orthorhombic SnGeO4 (space group Pmmm), +1.5% uniaxial deformation along [100] | DD-r²SCANH | calculated bandgap energy 3.75 eV
tetragonal Pt3AuZn4 (space group P4/mmm) | HSE | calculated bandgap energy 0.00 eV
tetragonal CaHfGa (space group P4/nmm) | HSE12s+SOC | cell volume per atom 25.9 Å³/atom
Hg3STe2 (space group C2) | HSE | calculated bandgap energy 1.57 eV
orthorhombic BaMgAu2Sn (space group F222) | PBEsol+D3(BJ) | calculated bandgap energy 0.00 eV
Au2Ga2SSe3 (space group C2) | HSE (remark: doubtful: this method may have relaxed the cell to another structure than the given one) | calculated smallest valence-to-conduction band gap at the same k-point 1.908 eV | hole conductivity effective mass (directional harmonic mean) 0.513 m_0
rhombohedral MgCd4Se5 (space group R3m) | GGA-PBEsol (remark: doubtful: two programs disagree under PBEsol) | c-axis lattice thermal conductivity at room temperature 4.900 W/m·K
BaSrZnAs2 (space group Cmc21) | HSE | calculated bandgap energy 1.12 eV
tetragonal LaCu2BiO2Se2 (space group P4mm), (100) biaxial strain, ε = +0.5% | HSE | calculated smallest valence-to-conduction band gap at the same k-point 1.017 eV | strain energy per atom 0.405 meV per atom | average in-plane stress (σxx + σyy)/2 (tensile > 0) 0.725 GPa
orthorhombic In4AlPAs4 (space group Imm2) | PET-OMAD-S (machine-learned potential) | elastic Debye temperature θD 258.4 K
tetragonal RbAgCaH4 (space group I4mm), in the unit cell of RbKCaH4 | evGW0@r²SCAN | calculated bandgap energy 3.73 eV
Mg2Zn3Se4Te (space group R3m), -2.4% uniaxial strain along [1-100] | GGA-PBEsol (remark: without LO-TO splitting) | highest optical phonon frequency at Γ 337 1/cm
IrNiSi2 (space group Pmm2) | r²SCAN+rVV10+SOC | calculated bandgap energy 0.00 eV
hexagonal Ta3WN4 (space group P-6m2) | rMS-RPBEl | mean density of states in a window of roughly ±0.4 eV centred on EF 0.299 states/eV per atom
rhombohedral RbAgBr2 (space group R-3m) | r²SCAN+D4 | calculated bandgap energy 2.72 eV
monoclinic LaAuS3 (space group P2_1/m) | GGA-PBEsol | enthalpy of formation -1.11 eV/atom
Ba3SnO (space group Imma) | HSE | enthalpy of formation -1.50 eV/atom
rhombohedral Zn2SeTe (space group R-3m) | r²SCAN | cell volume per atom 21.1 Å³/atom
Ag2InGaSe2Te2 (space group C2), +1% biaxial strain in the (001) plane | r²SCAN | strain energy per atom 1.350 meV per atom | average in-plane stress (σxx + σyy)/2 (tensile > 0) 0.733 GPa
tetragonal Li2InGaSe4 (space group I-4) | r²SCAN (remark: without LO-TO splitting) | highest optical phonon frequency at Γ 351 1/cm
orthorhombic Zr4N4At3Br (space group Fmm2) | vdW-DF2 | cell volume per atom 27.0 Å³/atom
tetragonal Zr2TiC3 (space group I4/mmm) | GGA-PBEsol (remark: doubtful) | free-carrier plasma energy in the c direction 2.970 eV
orthorhombic MnCoRhSn (space group Pmmm) | OFR2 | magnetization M 1.24 μB per atom [observed: MnCoRhSn (F-43m): saturation moment per atom = 1.208 μB (5 K, SQUID magnetometry)]
rhombohedral VFe4AlSn2 (space group R-3m) | PET-OMat-S (machine-learned potential) | GH 83.49 GPa | E_VRH 217.4 GPa | elastic modulus C11 299.5 GPa | elastic modulus C12 125.2 GPa | elastic modulus C13 123.3 GPa | elastic modulus C33 302.0 GPa